According to HSE06, Pb3CdSnS5 [R3m] has a volume of 24.8 Å³ per atom.

At the PET-OMat-S+D3(BJ) (machine-learned potential) level, coesite (silica) (biaxial ε∥ = -1%, (010) plane) shows a volume of 11.4 Å³ per atom. Experimentally, unstrained SiO2 (C2/c) has a volume of 11.39 Å³/atom (diffraction).

According to rev-vdW-DF2+U, Sc3VO4Br4 [Fmm2, orthorhombic] (under 1.5 GPa) has a largest spin moment on one atom of 1.909 μB.

At the PET-MAD-S 1.6 (machine-learned potential) level, Ga2Se2Te [I4_1md, tetragonal] (biaxial ε∥ = -1.5%, (110) plane) shows a lowest optical phonon at the zone centre (negative if imaginary) of 49.33 cm⁻¹.